DFT results

Sn3S2Se4 in R3, rhombohedral, pressure: 1 GPa by PBE+D3(BJ) → ΔV/V -3.023 %
YSc4N5 in Immm by PET-OMat-S (machine-learned potential) → modulus of rigidity (Hill average) 140.6 GPa, Young's modulus (Voigt–Reuss–Hill average) 335.9 GPa
CoTi2O4 in Fd-3m, cubic by DFT-r2SCAN → largest on-site spin moment 2.460 μ_B
NiO in R-3m, rhombohedral by DFT-PBE (remark: doubtful) → directionally averaged hole effective mass (harmonic mean) 0.978 m_e [measured: NiO (rocksalt, Fm-3m): hole mass = 6 m_e]
rock-salt InN in Fm-3m, +2.4% biaxial strain in the (001) plane by RPBE (remark: without LO-TO splitting) → top zone-centre optical mode 314 cm-1 [measured: InN (F-43m): highest zone-centre phonon = 457 cm⁻¹ (film, Raman scattering)]
Zr5CuPb3 in P63/mcm, hexagonal, -1% equibiaxial strain in (0001) by DFT-PBE → V/N 21.8 Å^3/atom
ordered Si0.5Ge2.5N4 in I-4, tetragonal, +1.5% biaxial (001) strain at constant perpendicular cell length by DFT-PBEsol → theoretical minimum direct band gap 1.842 eV
ordered Sn0.5Ge0.5S0.5Se0.5, isolated sheet by AM05 (remark: doubtful) → ionization energy 4.56 eV
TaNbO5 in I4mm, tetragonal by PW91 → V/N 19.2 Å^3/atom
Ba2TaZrO6 in P4/mmm, at 5 GPa by CHGNet 0.3.0 (machine-learned potential) → V/N 14.2 Å^3/atom
ordered In0.25Ga0.75N in Cm, monoclinic, +3% biaxial (100) strain at constant perpendicular cell length by DFT-PBEsol → theoretical bandgap 0.77 eV [measured: In0.25Ga0.75N (alloy, P63mc): band gap = 2.55 eV (film, 105 nm, 295 K, optical transmission)]
ordered Ba0.5Sr0.5RuO3 in Amm2, orthorhombic by DFT-PBEsol → a-axis length 7.446 Å, b-axis lattice constant 3.237 Å, c 10.27 Å, mass density 7.015 g cm⁻³, mean distance to the closest neighbouring atom 2.105 Å
Cu2In5 in I4/mmm, tetragonal, pressure: 6 GPa by PET-OMat-S (machine-learned potential) → V/N 19.8 Å^3/atom
ruarsite (RuAsS) in P21/c by r²SCAN+rVV10 → theoretical bandgap 1.03 eV [measured: optical gap = 1.2 eV (arsenopyrite type, 298 K, approximate, diffuse reflectance)]
ordered Ga0.4Al0.6P0.6As0.4 in R3m, rhombohedral, +0.75% equibiaxial strain in (0001) by DFT-PBE → a-axis length 3.988 Å, c 48.32 Å, mass density 3.467 g cm⁻³, mean distance to the closest neighbouring atom 2.412 Å, d_min(Ga–first shell) 2.391 Å, distance from Ga to its farthest first-shell neighbor 2.488 Å
Al6Sb5As in Pm, -1.5% uniaxial strain along [100] by DFT-PBEsol → effective mass of electrons 0.15 m_e
Sb2Te3 in R-3m, -1.5% biaxial strain in the (0001) plane by r²SCAN+rVV10 (remark: without LO-TO splitting) → top zone-centre optical mode 179 cm-1 [measured: unstrained Sb2Te3 (R-3m): highest zone-centre phonon = 166.4 cm⁻¹ (Raman)]
ordered Cd0.2Hg0.8S in I-4m2, tetragonal by Stillinger-Weber (force field) → V/N 25.1 Å^3/atom
2H-MoTe2 in P63/mmc, hexagonal by DFT (LDA) (remark: without LO-TO splitting) → top zone-centre optical mode 293 cm-1 [measured: highest zone-centre phonon = 290 cm⁻¹ (micro-Raman)]
Li2ZnOSe in P4/mmm, tetragonal by PBE+U → theoretical bandgap 0.24 eV
CuZn3SbO6 in R-3c by DFT-PBE → V/N 12.9 Å^3/atom
rock salt TmAs by r²SCAN+D4 → magnetization M 0.89 μB/atom
NaCaBO3 in C2/c, monoclinic by LAK (remark: doubtful: it includes the strain energy of another functional's geometry) → ΔEf -2.78 eV atom⁻¹
PbTiSe3 in R3m, rhombohedral by DFT (LDA) → electronic density of states near the Fermi level (within about 0.2 eV) 0.344 states/eV per atom
ordered MgZr0.5Ti0.5O3 in I4/m, tetragonal by DFT-PBEsol → effective mass of electrons 0.36 m_e
AlCoNi in P3m1, trigonal by DFT-PBE → magnetization M 0.46 μB/atom
FeSb2 in Pnnm, -2.25% biaxial strain in the (010) plane by DFT-PBEsol → elastic strain energy 18.01 meV per atom, avg. in-plane stress (+ = tension) -6.973 GPa
Ag2O3 in Fdd2, orthorhombic by DFT-PBEsol → distance from Ag to its farthest first-shell neighbor 2.036 Å
Ba3HfTi2O9 in Pmm2, orthorhombic, -0.8% equibiaxial strain in (001) by DFT-PBE → V/N 13.7 Å^3/atom
CaFCl in P63/mmc, hexagonal, +2% biaxial (11-20) strain at constant perpendicular cell length by HSE06@PBE → theoretical minimum direct band gap 6.985 eV
Al2B3N5 in Cm, monoclinic, -3% equibiaxial strain in (001) by PET-OMat-S (machine-learned potential) → elastic strain energy 27.03 meV per atom, avg. in-plane stress (+ = tension) -17.26 GPa
Ta3MoSe8, isolated sheet by DFT-PBEsol → WF 4.74 eV